DFT results

* InSn<sub>2</sub>TaO<sub>8</sub> (space group C2/c): HSE06 hybrid DFT calculated E<sub>gap</sub> 4.4 eV
* SrLaNi2N2 (space group #31): r2SCAN meta-GGA net spin moment 0.0 μB per atom
* Na<sub>2</sub>SrO<sub>2</sub> (space group P-3m1), (0001) surface: r2SCAN meta-GGA ionization potential 2.8 eV
* Ru2TiSi (space group Fm-3m), (311) surface: r2SCAN meta-GGA E<sub>vac</sub> − E<sub>F</sub> 3.6 eV
* RbBa2NbO5 (space group I4/mcm): r2SCAN meta-GGA calculated smallest direct band-gap energy E<sub>g</sub>,dir 2.46 eV
* Zr<sub>2</sub>Sn<sub>2</sub>C (space group P-3m1): r2SCAN meta-GGA heat of formation -0.5 eV per atom
* Ca3Pt2 (space group R-3): r2SCAN meta-GGA theoretical density 6.78 g/cm³, decomposition energy (negative if stable) -17 meV per atom, E<sub>coh</sub> 4.43 eV per atom, DOS at E<sub>F</sub> 0.38 per eV per atom
* zinc difluoride (space group I-42d): r2SCAN meta-GGA mean atomic volume 23 Å3/atom [expt.: ZnF2 (P42/mnm): volume 11.56 Å³/atom (293 K, diffraction)]
* CuNbF<sub>6</sub> (space group P312): r2SCAN meta-GGA calculated smallest direct band-gap energy E<sub>g</sub>,dir 0.98 eV
* TlSbF<sub>8</sub> (space group P-1): HSE06 hybrid DFT calculated E<sub>gap</sub> 5.1 eV
* GeClF<sub>3</sub> (space group R3m), (11-20) surface, against: InP: r2SCAN+rVV10 ionisation energy IE at the slab's level of DFT 8.97 eV, electron affinity calculated with the slab's functional 3.75 eV
* scandium aluminate (space group P6<sub>3</sub>/mmc): r2SCAN+rVV10 calculated E<sub>gap</sub> 4.6 eV
* AcPdBi<sub>2</sub> (space group P4/nmm): r2SCAN meta-GGA net spin moment 0.0 μB per atom
* LuIr<sub>3</sub>B<sub>4</sub> (space group P6<sub>3</sub>/m): r2SCAN meta-GGA heat of formation -0.6 eV per atom
* BaSn3O4 (space group P-62c): r2SCAN meta-GGA (remark: no self-trapped carrier was found) stabilisation energy of the self-trapped hole relative to the delocalised hole 0.00 eV
* cubic lanthanum cobalt oxide: r2SCAN+U heat of formation -2.5 eV per atom [expt.: LaCoO3 (R-3c): formation enthalpy -1232 kJ/mol (powder, 298.15 K, acid solution calorimetry)]
* 4H-SiC crystal grown at 2200 °C (anion share 0.7) with Al incorporated at 10^20.5 cm⁻³: our DFT code (r2SCAN) (remark: in holes, at the solubility limit) log10 of the doping limit per cubic centimeter 20.61
* ZnTe:Li (N_Li = 10^20.3 cm⁻³, T<sub>growth</sub> = 1000 °C, anion share = 0.25): our DFT code (r2SCAN) decimal logarithm of the hole number density per cubic centimetre 19.53, solid solubility as log10(atoms/cm³) 20.57, supersaturation Δμ -0.0461 eV
* Rb<sub>4</sub>TiO<sub>4</sub> (space group P-1): r2SCAN meta-GGA theoretical density 3.91 g/cm³, decomposition energy (negative if stable) -46 meV per atom, E<sub>coh</sub> 4.33 eV per atom
* Si: silicon with 2 B and 1 Pt added, and 1 Si removed, in charge state −2, structure b00e8d: r2SCAN meta-GGA E − E<sub>start</sub> -1.27 eV
* TlPb2O2Br3 (space group C2/m): r2SCAN+rVV10 heat of formation -1.0 eV per atom
* Al<sub>24</sub>Ga<sub>12</sub>N<sub>36</sub> doped with calcium: VASP (HSE06 on PBE+U geometries) trap energy E<sub>T</sub> − E<sub>V</sub> 1.085 eV, common logarithm of the hole capture coefficient C<sub>h</sub> -7.81 cm³/s, photoluminescence energy 3.04 eV, electron capture coefficient (radiative) 0.159 10⁻¹³ cm³/s
* Nd<sub>3</sub>Lu<sub>4</sub>Mg<sub>13</sub> (space group P4/mmm), point defect H<sub>i</sub>: r2SCAN meta-GGA (remark: 4f moments left out) H–host binding energy for a single guest atom 0.51 eV, relaxation volume of one H interstitial -0.8 Å^3, total magnetic moment of the cell with one extra H atom relative to the pristine cell 0.00 μ_B
* BaNiTeO<sub>6</sub> (space group P312), (0001) surface, another termination, nonmagnetic calculation: r2SCAN+rVV10 (remark: may be polar) surface energy 1.6 J/m²